According to r²SCAN, La4O18ReSi5 (space group P1) has a B0 of 71 GPa.
At the r²SCAN level, GeSiTe3 (space group P-31m) shows a B0 of 23 GPa.
At the r²SCAN+U level, Ca8Co7InLa8Nb8O48 (space group P1) shows a B0 of 156 GPa.
According to r²SCAN, Cd2Ga2Se5 (space group P21) has a B0 of 36 GPa.
At the r²SCAN+rVV10 level, Sb10Se3 (space group R-3m) shows a B0 of 38 GPa.
At the r²SCAN+rVV10 level, Ag3BiTe4 (space group P-1) shows a B0 of 47 GPa.
According to r²SCAN, double perovskite Ba2CaIrO6 has a B0 of 122 GPa.
As measured, GaF3 (R-3c) has a bulk modulus of 28 GPa (powder, angle-dispersive X-ray diffraction up to 10 GPa). At the r²SCAN+U level, GaF3 (space group R-3c) shows a B0 of 43 GPa.